crystal  space group  system  method  remark  volume per atom [Å³ per atom]  experiment
GaF  Imma  -  rVV10  -  17.6  -
CdHg₅S₂Se₄  P1  (001)-plane biaxial strain: -1%  PET-MAD-S 1.6 (machine-learned potential)  -  28.1  -
WCu  P4/mmm  -  DFT (LDA)  -  13.3  -
PtCu  Pm-3m  -  EAM (force field)  -  12.5  -
HfZr2PbO8  I-42m  at 5 GPa  r2SCAN+rVV10  -  11.3  -
BaAgAuTe₂  Cmme  -  DFT-PBEsol  -  28.8  -
SnPtS₂Te₂  P3m1  (0001)-plane biaxial strain: -1%  r2SCAN+D3(BJ)  -  25.1  -
Mn₃Pb  P6₃/mmc  -  DFT-PBEsol  -  14.0  -
CsK₂Rb₂F₅  C2/m  -1% [001] uniaxial strain  DFT-PBEsol  -  21.5  -
YRuCu  Imma  +2% biaxial strain in the (001) plane  DFT-PBEsol  -  16.8  -
Na₂PbSe₂  P-3m1  -  DFT-HSE06  -  27.4  -
GaAlSb₂  P-4m2  -  DFT-PBEsol  -  29.0  -
In₃Al₂N₂Sb₃  R3m  -  DFT-r2SCAN  -  24.3  -
AlB2-type HfB2  P6/mmm  -  BEEF-vdW  -  9.9  volume = 9.90 Å³/atom (diffraction)
V₂Se₅  P2₁/m  -  HSE06+D3(BJ)  -  21.6  -
Sr₃Ag₂PdZn₃Ga₃  Cm  -  DFT-PBEsol  doubtful: it relaxed to a cell whose proportions differ from the given one's by over 8%  22.9  -
Au₂ZnSiS₂Se₂  C2  -  DFT-PBEsol  -  21.6  -
CaNi3ZnAl  P2/m  -1% uniaxial strain along [100]  PET-OMat-S (machine-learned potential)  -  15.0  -
CdPbF6  R-3  +3% biaxial strain in the (0001) plane  DFT-r2SCAN  -  16.2  -
Cu₂GaBS₄  I-4  +3% [100] uniaxial strain  r2SCAN+SOC  -  16.4  -
Mg4Al  I4/m  -  DFT-HSE06  -  21.4  -
BiInSb₂S₆  Cm  at 8 GPa  r2SCAN+D3(BJ)  -  21.2  -
ZnCd₄S₃Te₂  P1  -  DFT-PBEsol  -  26.8  -
sodium peroxide  C2/m  -  r2SCAN+D4  -  13.4  NaO (P-62m): volume = 12.40 Å³/atom (diffraction)
TaCr₂Mn  F-43m  (111)-plane biaxial strain: +1.2%  DFT-HSE06  -  12.8  -
chalcopyrite cadmium silicon arsenide  -  -  B3LYP+SOC  -  25.1  -
MgAuZn₂Se₄  I-42m  -  r2SCAN+SOC  -  24.2  -
Pd₇Zn  Fm-3m  -  DFT-PBEsol  -  14.4  -
NbPd₃Zn₂  P4/mmm  -  DFT-r2SCAN  -  14.6  -
α-quartz silicon dioxide  -  (0001)-plane biaxial strain: +2%  Vashishta (force field)  -  12.9  unstrained SiO2 (P3221): volume = 12.57 Å³/atom (diffraction)
Cs₂MgH₄  I4/mmm  -  PBEsol+SOC  -  18.7  Cs2MgH4 (Pnma): volume = 23.59 Å³/atom (diffraction)
TaNb2MoP4  P3m1  -  SCAN  -  15.5  -